Compound & Space group & System & experiment & Method & Remark & Result \\
\hline
HfZrSe3Te & - & sheet, -0.5% biaxial strain in its plane & - & RPBE & doubtful & density of states within about 0.2 eV of the Fermi level 0.143 states/eV per atom \\
monoclinic Bi$_4$Sb$_2$Te$_9$ & C2/m & (001) biaxial strain, ε = +3% & - & PET-OMat-S+D3(BJ) (machine-learned potential) & - & volume 34.0 Å³ per atom \\
monoclinic NiPt & P2 & +1.6% strain along [001], no Poisson relaxation & - & MACE-MPA-0 (machine-learned potential) & - & energy relative to the unstrained cell 3.542 meV/atom; uniaxial stress, positive in tension 5.103 GPa \\
rhombohedral In$_2$PAs & R3m & - & - & PBEsol & - & energy of formation -0.19 eV per atom \\
SnSb$_2$Te$_4$ & - & two-dimensional structure & - & GLLB-SC & - & calculated smallest direct gap 1.215 eV \\
cadmium selenide & - & two-dimensional structure & - & PBEsol & - & electron affinity 4.69 eV \\
Zn2CdPb & F-43m & - & - & revPBE & - & volume 22.9 Å³ per atom \\
W2Mo2S7Se & P3m1 & - & - & PBE+D3(BJ) & - & energy of formation -0.92 eV per atom \\
CdTeMoO6 & P-421m & +1.2% biaxial strain in the (001) plane & unstrained CdTeMoO6 (P-421m): size of the birefringence = 0.2868 (at 514 nm, optically negative, ordinary less extraordinary index) & PBE+D3(BJ) & - & lowest optical phonon at the zone centre (negative if imaginary) 47.50 cm⁻¹; mean electronic relative permittivity 4.828; long-wavelength refractive index (mean over directions) 2.197; birefringence (extraordinary less ordinary index) -0.243 \\
monoclinic Mg$_2$CdZnO$_4$ & Pm & (001) biaxial strain, ε = -2% & - & PBEsol & doubtful & static permittivity 8.0 \\
4H-germanium & P6$_3$/mmc & - & - & PET-OMat-S (machine-learned potential) & - & lowest optical phonon at the zone centre (negative if imaginary) 47.63 cm⁻¹ \\
hexagonal Ti$_6$AlSiC$_4$ & P$\bar{6}$m2 & +3% (0001) biaxial strain, out-of-plane dimension fixed & - & PET-OMAD-S (machine-learned potential) & - & energy relative to the unstrained cell 26.58 meV/atom; mean in-plane stress, positive in tension 11.04 GPa \\